Computed values

r2SCAN+rVV10+SOC predicts that Pb4NF4Cl (Cm) has a calculated bandgap of 1.97 eV.

PBE0@PBE gives an isolated sheet of InTe (indium(II) telluride) (fixed InSe cell) a calculated bandgap of 2.51 eV.

vdW-DF-C09 predicts that MgZn2S2Se (P3m1) has a calculated bandgap of 1.75 eV.

HSE06@PBE predicts that HCdSeCl (P63mc) has a calculated bandgap of 2.63 eV.

LAK predicts that BaCdSn2 (Amm2) has a calculated bandgap of 0.00 eV.

HSE06@PBE gives GaBi3Al4O12 (R3) a calculated bandgap of 3.82 eV.

r2SCAN predicts that Cd2SnO4 (Pbam) has a calculated bandgap of 1.07 eV.

HSE06 gives CaBaTi2O6 (P4/mmm) a calculated bandgap of 3.14 eV.

GW (G0W0@PBE) gives B1 magnesia (ε_biax = +4.5% in the (111) plane, all other strains zero) a calculated bandgap of 5.93 eV. As measured, unstrained MgO (Fm-3m) has a band gap of 7.83 eV.

HSE06@PBE gives Ca3SSe2 (P-6m2) (P-6m2 ordering, 19% unlike pairs) a calculated bandgap of 3.03 eV.

LDA gives α-Bi2Pd (C2/m) (started as C2/m) a calculated bandgap of 0.00 eV. In the lab, it shows a band gap of 0 eV (a metal, no gap).

LDA predicts that Ge2SbGaS5 (P3m1) has a calculated bandgap of 0.24 eV.

MS2 gives LuYO3 (P3m1) a calculated bandgap of 4.65 eV.

HSE06@PBE predicts that Bi2Te3 (bismuth(III) telluride) (R-3m) ((0001) plane strained biaxially by +1.2%) has a calculated bandgap of 0.47 eV. Experiment gives unstrained Bi2Te3 (rhombohedral tetradymite, R-3m) a band gap of 0.15 eV (spectroscopy).

GW (G0W0@PBE) gives GaAlPAs (P3m1) ((0001) plane strained biaxially by -0.5%) a calculated bandgap of 1.69 eV.

HSEsol predicts that CdZnO2 (P3m1) ((0001) plane strained biaxially by +1.5%) has a calculated bandgap of 1.35 eV.